| compound | space group | functional | remark | result | lab value |
|---|---|---|---|---|---|
| CrCsO8TiV2 | Cm | r²SCAN+U | the magnetic order is undecided | maximum on-site magnetic moment 2.39 Bohr magnetons; μ_0M_s 0.38 T; magnetic energy difference ΔE = E_other − EFM (lowest-energy other order) 0.2 meV per magnetic atom | - |
| Fe2GaSc | I4/mmm | r2SCAN | - | maximum on-site magnetic moment 2.75 Bohr magnetons; μ_0M_s 0.00 T; Fermi-level spin polarization magnitude 0.00 %; magnetic energy difference ΔE = E_other − EFM (lowest-energy other order) -64 meV per magnetic atom | - |
| Be15FeO16 | Cm | r²SCAN+U | - | maximum on-site magnetic moment 3.15 Bohr magnetons; μ_0M_s 0.00 T; magnetic energy difference ΔE = E_other − EFM (lowest-energy other order) -3 meV per magnetic atom | - |
| Sr3LaFe2Mo2O12 | P-4 | r2SCAN | - | maximum on-site magnetic moment 3.70 Bohr magnetons; μ_0M_s 0.33 T; Fermi-level spin polarization magnitude 100 %; magnetic energy difference ΔE = E_other − EFM (lowest-energy other order) 14 meV per magnetic atom | - |
| AgCuO2 | R-3m | r²SCAN+U | - | maximum on-site magnetic moment 0.96 Bohr magnetons; μ_0M_s 0.00 T; magnetic energy difference ΔE = E_other − EFM (lowest-energy other order) -10 meV per magnetic atom | - |
| CsNiO2 | P622 | r²SCAN+U | - | maximum on-site magnetic moment 0.82 Bohr magnetons; μ_0M_s 0.00 T; magnetic energy difference ΔE = E_other − EFM (lowest-energy other order) -4 meV per magnetic atom | - |
| CuCl2 (copper dichloride) | Pnma | r²SCAN+rVV10 | - | maximum on-site magnetic moment 0.58 Bohr magnetons; μ_0M_s 0.00 T; magnetic energy difference ΔE = E_other − EFM (lowest-energy other order) -3 meV per magnetic atom | CuCl2 (C2/m): ordered moment = 0.5 μB (for Cu, at 2 K, by neutron diffraction, on a powder) |
| ScTe (scandium monotelluride) | P-6m2 | r²SCAN+rVV10 | - | maximum on-site magnetic moment 0.46 Bohr magnetons; μ_0M_s 0.20 T; Fermi-level spin polarization magnitude 14 %; magnetic energy difference ΔE = E_other − EFM (lowest-energy other order) 35 meV per magnetic atom | - |
| N3SnTcZn | C222 | r2SCAN | - | maximum on-site magnetic moment 0.85 Bohr magnetons; μ_0M_s 0.00 T; Fermi-level spin polarization magnitude 9 %; magnetic energy difference ΔE = E_other − EFM (lowest-energy other order) -53 meV per magnetic atom | - |
| CoO8S2Sr | R-3 | r²SCAN+U | the magnetic order is undecided | maximum on-site magnetic moment 2.66 Bohr magnetons; μ_0M_s 0.25 T; magnetic energy difference ΔE = E_other − EFM (lowest-energy other order) 0.0 meV per magnetic atom | - |
| O6Sc3V | R-3 | r²SCAN+U | the magnetic order is undecided | maximum on-site magnetic moment 1.55 Bohr magnetons; μ_0M_s 0.20 T; magnetic energy difference ΔE = E_other − EFM (lowest-energy other order) 0.0 meV per magnetic atom | - |
| Cu3Mn3O8 | P4_32_12 | r²SCAN+U | - | maximum on-site magnetic moment 2.80 Bohr magnetons; μ_0M_s 0.65 T; magnetic energy difference ΔE = E_other − EFM (lowest-energy other order) -24 meV per magnetic atom | - |
| Cu2LiO3 | Immm | r²SCAN+U+rVV10 | - | maximum on-site magnetic moment 0.80 Bohr magnetons; μ_0M_s 0.00 T; Fermi-level spin polarization magnitude 0.00 %; magnetic energy difference ΔE = E_other − EFM (lowest-energy other order) -107 meV per magnetic atom | - |
| Co3P (tricobalt phosphide) | P4/nmm | r2SCAN | the magnetic order is undecided | maximum on-site magnetic moment 2.02 Bohr magnetons; μ_0M_s 0.55 T; Fermi-level spin polarization magnitude 29 %; magnetic energy difference ΔE = E_other − EFM (lowest-energy other order) -1 meV per magnetic atom | - |
| O8TiV5 | Cm | r²SCAN+U | the magnetic order is undecided | maximum on-site magnetic moment 2.07 Bohr magnetons; μ_0M_s 0.08 T | - |
| FeNi2S3 | Pnma | r2SCAN | - | maximum on-site magnetic moment 3.18 Bohr magnetons; μ_0M_s 0.00 T; Fermi-level spin polarization magnitude 0.00 %; magnetic energy difference ΔE = E_other − EFM (lowest-energy other order) -72 meV per magnetic atom | - |
| MnO4Ta | Cmmm | r2SCAN | - | maximum on-site magnetic moment 3.29 Bohr magnetons; μ_0M_s 0.00 T; magnetic energy difference ΔE = E_other − EFM (lowest-energy other order) -63 meV per magnetic atom | - |
| Ge3Mn10Si3 | P-62m | r2SCAN | - | maximum on-site magnetic moment 3.36 Bohr magnetons; μ_0M_s 1.60 T; Fermi-level spin polarization magnitude 14 %; magnetic energy difference ΔE = E_other − EFM (lowest-energy other order) 47 meV per magnetic atom | - |
| GeMnO4 | Pmc2_1 | r²SCAN+U | the magnetic order is undecided | maximum on-site magnetic moment 2.64 Bohr magnetons; μ_0M_s 0.58 T; magnetic energy difference ΔE = E_other − EFM (lowest-energy other order) 0.2 meV per magnetic atom | - |
| tetragonal spinel Cu2GeO4 | - | r²SCAN+U | - | maximum on-site magnetic moment 0.71 Bohr magnetons; μ_0M_s 0.00 T; magnetic energy difference ΔE = E_other − EFM (lowest-energy other order) -13 meV per magnetic atom | ordered moment = 0.89 μB (for Cu, 2 K, neutron powder diffraction) |
| NbO4Ti | Pc | r²SCAN+U | - | maximum on-site magnetic moment 0.65 Bohr magnetons; μ_0M_s 0.00 T; magnetic energy difference ΔE = E_other − EFM (lowest-energy other order) -4.7 meV per magnetic atom | - |
| Ba2IrO6Pt | C2/m | r2SCAN | - | maximum on-site magnetic moment 0.40 Bohr magnetons; μ_0M_s 0.00 T; magnetic energy difference ΔE = E_other − EFM (lowest-energy other order) -13.6 meV per magnetic atom | - |
| Li5Ag2As | P4/mmm | r2SCAN | - | maximum on-site magnetic moment 0.06 Bohr magnetons; μ_0M_s 0.05 T; Fermi-level spin polarization magnitude 15 %; magnetic energy difference ΔE = E_other − EFM (lowest-energy other order) 5 meV per magnetic atom | - |
| Fe2MnPt | P4/mmm | r2SCAN | - | maximum on-site magnetic moment 3.80 Bohr magnetons; μ_0M_s 2.16 T; Fermi-level spin polarization magnitude 39 %; magnetic energy difference ΔE = E_other − EFM (lowest-energy other order) 5 meV per magnetic atom | - |